First-principles data

When the cesium lead tin bromide CsPbSnBr5 (space group Fmmm) is calculated with LDA, the conduction-band effective mass is 0.42 m₀.
When the tantalum niobium nitride TaNb2N3 (space group Cm) (-1.6% equibiaxial strain in (001)) is calculated with r²SCAN, the cell volume per atom is 10.6 Å³/atom.
We ran PBE+U on Ba3PdCrO6 (space group C2/c) and found that its unit-cell edge length a is 9.752 Å, its b lattice parameter is 10.27 Å, its lattice constant c is 7.066 Å and its conventional unit-cell parameter β is 93.50 °.
We ran PET-OMat-S (machine-learned potential) on the Eu-Y-Ru-Al compound EuYRu4Al6 (space group P6/mmm) (strained +0.75% in shear between [1-100] and [0001]) and found that its energy difference ΔE with respect to the unstrained lattice is 0.191 meV per atom and its σ_shear is 0.466 GPa.
When rhombohedral K2Sn2O3 (space group R-3m) is calculated with GGA-PBEsol, the conduction-band effective mass is 0.30 m₀.
We ran PET-OMat-S (machine-learned potential) on the Fe-Pt-Ni compound Fe2PtNi (space group P3m1) and found that its cell volume per atom is 12.8 Å³/atom.
When the niobium molybdenum vanadium oxide Nb2MoVO8 (space group Pm) (+2% [100] uniaxial strain, lateral dimensions fixed) is calculated with MACE-MPA-0 (machine-learned potential) (remark: doubtful: it relaxed to a cell whose proportions differ from the given one's by over 8%), the energy difference ΔE with respect to the unstrained lattice is 2.760 meV per atom and the uniaxial stress (tension positive) is 3.504 GPa.
We ran r²SCAN on zinc-blende ZnS (space group F-43m) (-1% biaxial strain in the (111) plane) and found that its energy difference ΔE with respect to the unstrained lattice is 2.144 meV per atom and its mean biaxial stress (tension positive) is -1.666 GPa.
Experimentally, unstrained RuS2 (Pa-3) has a volume of 14.72 Å³/atom (diffraction). When laurite (ruthenium disulphide) (-1.5% equibiaxial strain in (001)) is calculated with r²SCAN, the cell volume per atom is 14.5 Å³/atom.
In experiments on unstrained LiCaAlF6 (P-31c), the optical gap is 11.07 eV (VUV absorption edge at 112 nm). When LiCaAlF6 (space group P-31c) (-1% biaxial strain in the (0001) plane) is calculated with GGA-PBE, the computed smallest direct gap is 7.742 eV.
We ran GGA-PBEsol on H2Mg2SiO5 (space group Imm2) (+1% equibiaxial strain in (001)) and found that its conduction-band effective mass is 0.46 m₀.
We ran SevenNet-l3i5 (machine-learned potential) on the strontium titanium tin oxide Sr2TiSnO6 (space group I4/m) and found that its ΔHf is -2.68 eV per atom.
When the lithium niobium bismuth oxide Li2NbBiO6 (space group R3) is calculated with MACE-MPA-0 (machine-learned potential) (remark: without LO-TO splitting), the highest optical phonon frequency at Γ is 676 cm⁻¹.
When a nanosheet of VPBr (-1% in-plane biaxial strain) is calculated with GGA-PBE, the D(E) averaged from about 0.2 eV below to about 0.2 eV above EF is 0.848 states/eV per atom and the highest spin magnetic moment among all atomic sites is 0.255 μB.
In the lab, ReSTe (F-43m) at ambient pressure shows a volume of 21.11 Å³/atom (296 K, diffraction). We ran PBE+D3(BJ) on ReSTe (space group R3m) (pressurized to 1.5 GPa) and found that its cell volume per atom is 19.2 Å³/atom.
We ran GGA-PBEsol on Hg3S2Se (space group P3m1) (remark: without LO-TO splitting) and found that its highest optical phonon frequency at Γ is 271 cm⁻¹.